PET-OMat-S (machine-learned potential) gives Rh₈Co (space group I4/mmm) an incompressibility of 224 GPa. HISS gives TmCuGe (space group P6₃mc) a magnetic moment of 0.67 μB/atom. r2SCAN gives SnV4CGe4 (space group I-4m2) a density of states within about 0.2 eV of the Fermi energy of 0.660 states/eV per atom, a spin polarisation near the Fermi level of 42.73 % and a maximum local spin moment of 1.996 μ_B. r2SCAN gives SrRhNiBiSb (space group P4/nmm) a V/N of 22.2 Å^3/atom. PET-OMAD-S (machine-learned potential) gives ZrNb₂MoC₄ (space group R3̄m) an incompressibility of 270 GPa. r2SCAN predicts that Cd₄Sn₂S₃Se₃ (space group Cm) (remark: without LO-TO splitting) has a maximum zone-center phonon frequency (no LO-TO splitting) of 228 cm^-1. OFR2 gives chalcopyrite silver aluminum sulfide (external pressure of 2 GPa) a V/N of 20.3 Å^3/atom. Experimentally, AgAlS2 (I-42d) at ambient pressure has a volume of 20.80 Å³/atom (diffraction). r2SCAN predicts that orthorhombic iron tetraboride (+1.5% (001) biaxial strain) has a V/N of 7.3 Å^3/atom. When unstrained FeB4 (Pnnm) is measured, the volume is 7.28 Å³/atom (diffraction).